First-principles data

Q: What does PBEsol give for monoclinic CoNiSi4 (C2/m)?
A: The density of states within about 0.4 eV of the Fermi level is 0.183 states/eV per atom.

Q: What does r2SCAN give for cubic HgReO3 (Pm-3m)?
A: The density of states within about 0.4 eV of the Fermi level is 0.540 states/eV per atom, the shear modulus (Hill average) is 77.68 GPa, the Young's modulus (Hill average) is 210.2 GPa, the elastic constant C11 is 367.4 GPa, the elastic constant C12 is 174.5 GPa and the elastic constant C44 is 67.19 GPa.

Task: estimate the vdW-DF-cx result for Na substituting for Zr in Zr2FeCo3 (R-3m) (12.5% Na).
Answer: density of states within about 0.4 eV of the Fermi level 1.153 states/eV per atom, spin polarisation near the Fermi level -23.65 %, net spin moment of the cell 13.16 μB and largest spin moment on one atom 1.985 μB

Q: What does PBE+D3(BJ) give for In replacing Ag in rhombohedral AgLi5AlSn (R3m) (site fraction 1/4)?
A: The density of states within about 0.4 eV of the Fermi level is 0.293 states/eV per atom.

Q: What does PBE give for L10 AgPd?
A: The density of states within about 0.4 eV of the Fermi level is 0.543 states/eV per atom, the shear modulus (Hill average) is 38.77 GPa, the Young's modulus (Hill average) is 105.5 GPa, the energy of mixing from Ag and Pd in the Fm-3m structure is -39.07 meV/atom, the Poisson's ratio (Hill average) is 0.360 and the longitudinal speed of sound in a polycrystal is 4.063 km/s.

Q: What does PBE give for B2 IrAl (remark: doubtful)?
A: The density of states within about 0.4 eV of the Fermi level is 0.265 states/eV per atom.

Q: What does AM05 give for S substituting for N (next to 5 Nb and 1 Ta) in TaNb2N3 (Pmn21) (8.33% S)?
A: The density of states within about 0.4 eV of the Fermi level is 0.122 states/eV per atom.

Task: estimate the rev-vdW-DF2 result for As replacing P in orthorhombic zirconium ruthenium phosphide (Pnma) (site fraction 1/8).
Answer: density of states within about 0.4 eV of the Fermi level 0.554 states/eV per atom

Q: What does PBE+D3(BJ) give for a neutral Nb interstitial in hexagonal TaNbS2Te2 (P-6m2) (24-atom host supercell) (remark: doubtful)?
A: The density of states within about 0.4 eV of the Fermi level is 0.531 states/eV per atom.

Task: estimate the PBEsol result for a neutral C vacancy defect (next to 6 Zr) in rhombohedral Zr3MoC4 (R-3m) (32-atom host supercell).
Answer: density of states within about 0.4 eV of the Fermi level 0.292 states/eV per atom

Task: estimate the optB88-vdW result for a neutral Mo vacancy defect in orthorhombic MoReS2Te2 (Imm2) (24-atom host supercell).
Answer: density of states within about 0.4 eV of the Fermi level 0.440 states/eV per atom

Task: estimate the GFN1-xTB (tight binding) result for rhombohedral ordered Si0.875Ge0.125 (R3).
Answer: density of states within about 0.4 eV of the Fermi level 0.213 states/eV per atom

Task: estimate the PBE result for tetragonal RhCoAl2 (P4/mmm).
Answer: density of states within about 0.4 eV of the Fermi level 0.356 states/eV per atom, spin polarisation near the Fermi level 17.76 % and largest spin moment on one atom 0.322 μB

Q: What does PBE give for hexagonal NbW2CN2 (P-6m2)?
A: The density of states within about 0.4 eV of the Fermi level is 0.265 states/eV per atom.

Q: What does PBEsol give for monoclinic W2Mo2GeSi7 (Pm)?
A: The density of states within about 0.4 eV of the Fermi level is 0.134 states/eV per atom.

Q: What does PBEsol give for LuAl3 (P63/mmc)?
A: The density of states within about 0.4 eV of the Fermi level is 0.375 states/eV per atom.

Q: What does r2SCAN give for orthorhombic ordered Mg0.5Zn0.5 (Amm2)?
A: The density of states within about 0.4 eV of the Fermi level is 0.278 states/eV per atom.

Task: estimate the vdW-DF2 result for Zr replacing Y in trigonal MgYAg (P31m) (site fraction 1/9).
Answer: density of states within about 0.4 eV of the Fermi level 0.894 states/eV per atom

Q: What does revTPSS give for a neutral Pb-on-Cd antisite in PbCdTe2 (R-3m) (28-atom cell)?
A: The density of states within about 0.4 eV of the Fermi level is 0.105 states/eV per atom.

Q: What does LDA give for Ta substituting for Nb (site 1 of 2) in Nb2VN3 (P-6m2) (25% Ta)?
A: The density of states within about 0.4 eV of the Fermi level is 0.203 states/eV per atom.

Q: What does revPBE give for a neutral Mo-on-Ti antisite in hexagonal TiMoS4 (P-6m2) (24-atom host supercell)?
A: The density of states within about 0.4 eV of the Fermi level is 0.335 states/eV per atom.

Q: What does LDA give for tetragonal ScV4N5 (P4/mmm)?
A: The density of states within about 0.4 eV of the Fermi level is 0.642 states/eV per atom.

Q: What does r2SCAN give for orthorhombic ordered Hf0.5Zr0.5Si (Pmc2_1)?
A: The density of states within about 0.4 eV of the Fermi level is 0.266 states/eV per atom.

Q: What does PBEsol give for CoPt3Si4 (Pm)?
A: The density of states within about 0.4 eV of the Fermi level is 0.253 states/eV per atom.

Q: What does r2SCAN+rVV10 give for rhombohedral Zr2CN (R-3m)?
A: The density of states within about 0.4 eV of the Fermi level is 0.238 states/eV per atom.

Q: What does r2SCAN give for a neutral Sb-on-Ti antisite in tetragonal titanium diantimonide (I4/mcm) (24-atom host supercell)?
A: The density of states within about 0.4 eV of the Fermi level is 0.422 states/eV per atom.

Q: What does PBE give for Al substituting for Ga in PtInGa (F-43m) (1 in 8)?
A: The density of states within about 0.4 eV of the Fermi level is 0.450 states/eV per atom.

Q: What does PBE give for beta-manganese(IV) oxide?
A: The density of states within about 0.4 eV of the Fermi level is 0.237 states/eV per atom and the largest spin moment on one atom is 2.463 μB.
Experiment gives MnO2 (P42/mnm) an ordered moment of 2.34 μB (rutile, for Mn, neutron scattering).

Task: estimate the PBE result for C15 CaPd2 (Fd-3m).
Answer: density of states within about 0.4 eV of the Fermi level 0.516 states/eV per atom

Q: What does PBEsol give for Sc replacing In in cubic InRu (Pm-3m) (site fraction 1/16) (remark: doubtful)?
A: The density of states within about 0.4 eV of the Fermi level is 0.925 states/eV per atom.

Task: estimate the LDA result for HfZrTiN3 (P3m1).
Answer: density of states within about 0.4 eV of the Fermi level 0.336 states/eV per atom

Task: estimate the LDA result for orthorhombic ordered Al0.5Ga0.5Sb (C222).
Answer: density of states within about 0.4 eV of the Fermi level 0.377 states/eV per atom